Simulation summary

Calculations on C36H26Cd2Cl4N8 [P-1] with r2SCAN+rVV10 yield a number of electrons in occupied 4d states per Cd atom of 10, a cadmium 4d band centre (filled states only, valence band top at zero) of -7.30 eV, a number of electrons in occupied 2p states per C atom of 2.7, a carbon 2p band centre (filled states only, valence band top at zero) of -5.49 eV, a number of electrons in occupied 2p states per N atom of 3.4 and a nitrogen 2p band centre (filled states only, valence band top at zero) of -5.15 eV.
With DFT (r2SCAN), we obtain for VW2MnB4 [Pmm2] a real part of the dielectric constant at a wavelength of 633 nm of 0.96 and an Im(ε) at 633 nm of 23.
With DFT (r2SCAN), we obtain for LiCuF5 [C2/c] a conduction-band density-of-states effective mass of 6.0 m_e, a 300 K effective density of conduction-band states NC of 3.7e+20 cm^-3, a gap to the next-higher conduction band in the same spin channel of 0.06 eV, a hole mass of 0.72 m_e, a hole density-of-states effective mass of 5.0 m_e and a valence-band effective DOS at room temperature of 2.8e+20 cm^-3.
Calculations on MgGaAl14 [Amm2] with DFT (r2SCAN) yield a worst-axis ρ0λ of 7.64 ×10⁻¹⁶ Ω m².
Calculations on La3Ir2PtSn3 [P-62m] with DFT (r2SCAN) yield a compression modulus of 109 GPa.
With DFT (r2SCAN), we obtain for ErCoGe2 [Cmcm] a number of electrons in occupied 4p states per Ge atom of 2.9 and a mean energy of the filled germanium 4p states measured from the Fermi level of -3.63 eV.
Calculations on the 119Sn Mössbauer spectrum of Cu6AlSn [P-6m2] with DFT (r2SCAN) yield an isomer shift (IS) at the Sn site relative to CaSnO3 or SnO2 of 1.47 mm/s and a Sn quadrupole splitting of 0.06 mm/s.
Calculations on Ca3CuAg2 [Pnma] with DFT (r2SCAN) yield an average volume per atom of 26.1 Å³ per atom.
With DFT (r2SCAN), we obtain for Sr4GeSb [C2/c] an average volume per atom of 38.2 Å³ per atom.
Calculations on Cr2PaIO8 [Cmmm] with DFT (r2SCAN) yield a shortest Cr–O bond length of 1.97 angstrom, a shortest I–O bond length of 2.09 angstrom and a shortest Pa–O bond length of 2.11 angstrom.
With DFT (r2SCAN), we obtain for Ca5MgGa6 [Immm] a ħω_p (intraband, unscreened) of 3.82 eV, a smallest principal Drude plasma energy ħω_p of 3.01 eV, an energy of the lowest-lying plasmon of 12.18 eV, a Q_LSP (−ε′/ε″) at 633 nm of 0.86, a solar absorptance of an opaque sample of 31 % and a luminous transmittance of a 10 nm thick film of 33 %.
Calculations on In2Ir2O7 [Fd-3m] with DFT (r2SCAN) yield an elastic constant C11 of 361 GPa, an elastic constant C12 of 146 GPa and an elastic constant C44 of 77.8 GPa.
When BaMnO3 (P63cm) is measured, the ordered moment is 1.31 μB (for Mn, at 1.7 K, by neutron diffraction, on a powder). With hybrid DFT (HSE06), we obtain for low-temperature 2H-barium manganite a maximum absolute site-projected moment within Mn spheres of 2.58 Bohr magnetons.
With DFT (r2SCAN), we obtain for La2Zn3Ga4Al [P-4m2] a wavelength of the reflectance dip of 740 nm and a reflectance at the local minimum of the reflection spectrum of 55 %.
Calculations on Sr2MgSn6 [P-3m1] with DFT (r2SCAN) yield an absorptive part of the interband relative permittivity at 0.5 eV of 68, an absorptive part of the interband relative permittivity at 0.75 eV of 48, an absorptive part of the interband relative permittivity at 1 eV of 30, an absorptive part of the interband relative permittivity at 1.25 eV of 24, an absorptive part of the interband relative permittivity at 1.5 eV of 24 and an absorptive part of the interband relative permittivity at 2 eV of 21.
Calculations on La2RhN3 [Immm] with DFT (r2SCAN) yield a mean Bader charge on lanthanum atoms of 1.85 e, a mean Bader charge on rhodium atoms of 0.62 e and a mean Bader charge on nitrogen atoms of -1.44 e.
With DFT (r2SCAN), we obtain for YNi2RuGa4 [R-3m] a Bader volume averaged over Y sites of 16.8 Å³, a Bader volume averaged over Ni sites of 14.4 Å³, a Bader volume averaged over Ru sites of 16.2 Å³ and a Bader volume averaged over Ga sites of 15.8 Å³.
With DFT (r2SCAN), we obtain for Mg2Pd2Bi [P4/mbm] an elastic constant C11 of 128 GPa, an elastic constant C12 of 70.8 GPa, an elastic constant C13 of 67.9 GPa, an elastic constant C33 of 107 GPa, an elastic constant C44 of 37.8 GPa and an elastic constant C66 of 23.7 GPa.
Calculations on ZnScTe [R-3m] with r2SCAN+rVV10 yield a Vzz(Zn) of 8.86 ×10²¹ V/m², an electric field gradient asymmetry η at the zinc nucleus of 0.00, a magnitude of e²qQ/h at the Zn site of 26.1 MHz, a highest pure quadrupole resonance frequency of zinc of 7.84 MHz, a Vzz(Sc) of -1.71 ×10²¹ V/m² and an electric field gradient asymmetry η at the scandium nucleus of 0.00.
With DFT (r2SCAN), we obtain for Mg2Cu2Ga [Immm] an absorptive part of the interband relative permittivity at 3 eV of 15 and an absorptive part of the interband relative permittivity at 5 eV of 3.8.
Calculations on Pd8Al2B [C2/m] with DFT (r2SCAN) yield a mean Bader charge on palladium atoms of -0.50 e, a mean Bader charge on aluminum atoms of 1.88 e and a mean Bader charge on boron atoms of 0.23 e.
With DFT (r2SCAN), we obtain for TaFeGe [P-62m] a compression modulus of 190 GPa.
With DFT (r2SCAN), we obtain for CaO2 (calcium peroxide) [Cmcm] an average volume per atom of 14.0 Å³ per atom.
Calculations on Ac3NpO7 [Cmcm] with r2SCAN+U yield a distance to the convex hull of 0.0 meV/atom and a ρ_calc of 8.86 g cm⁻³.